Simulation summary

compound & space group & case & experiment & functional & remark & result \\
\hline
NaLiS2 & P3m1 & +1% biaxial strain in the (0001) plane & - & PET-OMat-S (machine-learned potential) & - & elastic strain energy 0.910 meV atom⁻¹; average in-plane stress (tensile positive) 0.703 GPa \\
SnSe$_{2}$ & P6$_{3}$/mmc & - & - & GGA-PBEsol & doubtful: it includes the strain energy of another functional's geometry & ΔE vs. 1T structure 192.0 meV atom⁻¹ \\
Heusler TiNi$_{2}$In & - & - & - & r²SCAN & - & mean atomic volume 14 Å³ per atom \\
Sc2ZrAs2Se2 & Pmmm & +1% biaxial strain in the (001) plane & - & GGA-PBE & - & theoretical bandgap 0.0 eV \\
tetragonal PbTiO$_{3}$ & P4mm & - & formation enthalpy -1198.7 kJ/mol (macedonite, 298.15 K) & SCAN & - & ΔH$_{f}$ -2.6 eV per atom \\
V$_{6}$BC$_{3}$ & Amm2 & - & - & PET-OMAD-S (machine-learned potential) & - & mean atomic volume 9 Å³ per atom \\
HfPI & P3m1 & - & - & PET-MAD-S 1.6+D3(BJ) (machine-learned potential) & - & compression modulus 30 GPa \\
In$_{2}$AlP$_{3}$ & P3m1 & - & - & GFN1-xTB (tight binding) & - & mean atomic volume 25 Å³ per atom \\
SnSi4C5 & R3m & +1.5% biaxial strain in the (10-10) plane & - & GGA-PBEsol & - & mean atomic volume 12 Å³ per atom \\
rocksalt SrO & Fm-3m & - & volume 17.01 Å³/atom (diffraction) & PET-MAD-S 1.6 (machine-learned potential) & - & mean atomic volume 17 Å³ per atom \\
YAlO$_{3}$ & Imma & uniaxial strain ∥ [001]: -0.75% & - & SevenNet-0 (machine-learned potential) & - & elastic strain energy 0.523 meV atom⁻¹; stress along the uniaxial loading direction (positive for tension) -2.178 GPa \\
Cd$_{3}$Se$_{2}$Te & P3m1 & (0001) biaxial strain, ε = +1% & - & B3LYP & - & theoretical bandgap 1.2 eV \\
Pb$_{3}$HfTi$_{2}$O$_{9}$ & P-3m1 & (10-10) biaxial strain, ε = -1% & - & GGA-PBE & - & elastic strain energy 2.257 meV atom⁻¹; average in-plane stress (tensile positive) -2.550 GPa \\
antifluorite Mg2Sn & Fm-3m & - & highest zone-centre phonon 221 cm⁻¹ (antifluorite, ceramic, 300 K, Raman spectroscopy) & GGA-PBEsol & without LO-TO splitting & highest phonon wavenumber at q = 0 (without LO–TO splitting) 238 cm⁻¹ \\
Pb$_{2}$SSe & - & ultrathin sheet, both in-plane lattice constants changed by -1.5% & - & GGA-PBEsol & doubtful & valence band maximum below the vacuum level 4.2 eV \\
Zr2CN & R-3m & +3% biaxial strain in the (0001) plane & - & GGA-PBEsol & - & density of states within about 0.2 eV of the Fermi energy 0.260 states/eV per atom; avg. Fermi velocity v$_{F}$ 7.868 10⁵ m/s; elastic strain energy 33.78 meV atom⁻¹; average in-plane stress (tensile positive) 14.20 GPa \\